Q: What does DFT (r2SCAN) give for orthorhombic SnCu2Ag in Amm2, orthorhombic ((100)-plane biaxial strain: +2%)?
A: The average DOS within approximately ±0.2 eV of the Fermi level is 0.245 states/eV per atom.

Task: estimate the DFT (PBE) result for a 2D sheet of SnHfS2Te2 (+3% in-plane uniaxial strain perpendicular to the shortest lattice vector, other dimensions fixed).
Answer: average DOS within approximately ±0.2 eV of the Fermi level 0.260 states/eV per atom

Task: estimate the vdW-DF-cx result for hcp Tc in P63/mmc (+1.2% uniaxial strain along [1-100]).
Answer: average DOS within approximately ±0.2 eV of the Fermi level 0.995 states/eV per atom, ⟨v_F⟩ 5.086 10⁵ m/s, strain energy E_s 1.997 meV/atom and uniaxial stress (tension positive) 4.298 GPa

Task: estimate the MS2 result for CuPt-ordered GaAs0.5Sb0.5 (under uniaxial strain of -1.5% in the [0001] direction).
Answer: average DOS within approximately ±0.2 eV of the Fermi level 0.015 states/eV per atom

Q: What does DFT (PBEsol) give for tetragonal Pd2BaGe2 in I4/mmm, tetragonal (pressure: 8 GPa)?
A: The average DOS within approximately ±0.2 eV of the Fermi level is 0.738 states/eV per atom.

Q: What does PBE+D2 give for PdTeSe in P3m1 (+3% biaxial strain in the (0001) plane, other dimensions held)?
A: The average DOS within approximately ±0.2 eV of the Fermi level is 0.446 states/eV per atom.

Q: What does r2SCAN+D3(BJ) give for cubic CuCl2 in Fm-3m, cubic?
A: The average DOS within approximately ±0.2 eV of the Fermi level is 1.500 states/eV per atom, the ⟨v_F⟩ is 1.809 10⁵ m/s and the total energy with respect to the P4/mmm structure is 215.9 meV/atom.

Task: estimate the DFT (r2SCAN) result for L10 PtFe in P4/mmm, tetragonal.
Answer: average DOS within approximately ±0.2 eV of the Fermi level 0.619 states/eV per atom, ⟨v_F⟩ 5.351 10⁵ m/s, spin polarisation near the Fermi level -56.43 % and largest on-site spin moment 3.250 Bohr magnetons
Experimentally, it has an ordered moment of 2.8 μB (for Fe, by neutron diffraction, on a bulk sample).

Q: What does DFT (PBE) give for orthorhombic ordered Hf0.75Zr0.25N in Cmmm, orthorhombic (cell parameters taken from Hf3TiN4)?
A: The average DOS within approximately ±0.2 eV of the Fermi level is 0.291 states/eV per atom.

Task: estimate the DFT (r2SCAN) result for AgSr2CBr in P4/mmm.
Answer: average DOS within approximately ±0.2 eV of the Fermi level 0.249 states/eV per atom

Q: What does MS2 give for orthorhombic Ni2Pd3PtSi3 in Amm2, orthorhombic (+3% strain along the [100] axis, no transverse cell relaxation)?
A: The average DOS within approximately ±0.2 eV of the Fermi level is 0.223 states/eV per atom.

Q: What does DFT (PBEsol) give for HfSiCSn in P3m1 (on the lattice of GeSiCSn)?
A: The average DOS within approximately ±0.2 eV of the Fermi level is 0.174 states/eV per atom and the ⟨v_F⟩ is 5.925 10⁵ m/s.